Calculated properties

According to r2SCAN+rVV10, Hg3Mo8Se16 (space group R-3m) has a volume of 22.3 Å³ per atom.
At the GGA-PBEsol level, PbCeTeO6 (space group No. 19) shows a volume of 14.4 Å³ per atom.
At the rev-vdW-DF2 level, yttrium gallium carbide (Y3Ga8C6) (space group No. 191) shows a volume of 16.9 Å³ per atom.
According to r²SCAN, scandium aluminum nitride (ScAl3N3) (space group No. 156) has a volume of 12.0 Å³ per atom.
According to GGA-PBEsol, the Pd-Al compound Pd2Al (space group No. 225) has a volume of 15.8 Å³ per atom.
According to r2SCAN+rVV10, Li17Mg5Pd7Ge7Te4 (space group No. 160) has a volume of 16.7 Å³ per atom.
According to r²SCAN, the Li-Hg-Cd-Ga compound LiHg2Cd4Ga (space group No. 140) has a volume of 21.4 Å³ per atom.
According to HSE, LiCdTiNbO6 (space group No. 7) has a volume of 11.0 Å³ per atom.
According to r²SCAN, AlNbO3 (space group Pca21) has a volume of 10.9 Å³ per atom.
At the r2SCAN+U level, clinopyroxene CoGeO3 shows a volume of 11.1 Å³ per atom. When it is measured, the volume is 11.11 Å³/atom (diffraction).
At the r2SCAN+rVV10 level, B3O3F3 (space group No. 167) shows a volume of 12.3 Å³ per atom.
At the r²SCAN level, ordered K0.25Na0.75BaMgGaSe4 (space group No. 5) shows a volume of 27.9 Å³ per atom.
According to r²SCAN, RbTlNb2Mo2O12 (space group No. 160) has a volume of 14.1 Å³ per atom.
According to r2SCAN+U, zinc iron aluminum oxide (ZnFeAl4O8) (space group No. 216) has a volume of 9.6 Å³ per atom.
According to r2SCAN+rVV10, DySb3Se4S2 (space group No. 11) has a volume of 25.7 Å³ per atom.
At the r2SCAN+rVV10 level, sodium indium antimonide (NaInSb4) (space group No. 5) shows a volume of 31.6 Å³ per atom.
According to r²SCAN, CaFe3NiP12 (space group R-3) has a volume of 13.8 Å³ per atom.
At the r²SCAN level, titanium nitride (Ti5N6) (space group No. 12) shows a volume of 10.0 Å³ per atom.
At the r2SCANh level, ordered K0.5Na0.5HgSbTe3 (space group No. 31) shows a volume of 38.3 Å³ per atom.
According to r²SCAN, tungsten carbide (W9C4) (space group No. 155) has a volume of 12.8 Å³ per atom.
According to r²SCAN, ordered Sr0.5Ca0.5SnO3 (space group No. 146) has a volume of 14.0 Å³ per atom.
At the r²SCAN level, ScHf4Ir3Pt2Sn2Bi2Te (space group Cm) shows a volume of 21.6 Å³ per atom.
At the r2SCAN+rVV10 level, lanthanum bismuth antimonide (LaBiSb) (space group No. 139) shows a volume of 32.1 Å³ per atom.
At the r2SCAN+rVV10 level, magnesium indium tin phosphide (MgIn3SnP5) (space group No. 20) shows a volume of 25.2 Å³ per atom.